DFT results

In experiments on IrGa (Pm-3m), the volume is 13.55 Å³/atom (diffraction) and the formation enthalpy is -86.6 kJ/mol (298 K, direct synthesis calorimetry). RPBE predicts that CsCl-type IrGa (compare: structure) has a V0 (RPBE) of 14.53 Å^3/atom and a ΔEf (RPBE) of -0.351 eV atom⁻¹.